Computed values

Compound & Symmetry & Theory & Atomic volume [Å^3/atom] & measured \\
\hline
4H-SiC & P6_3mc & SCAN & 10.4 & SiC (R3m): volume = 10.33 Å³/atom (diffraction) \\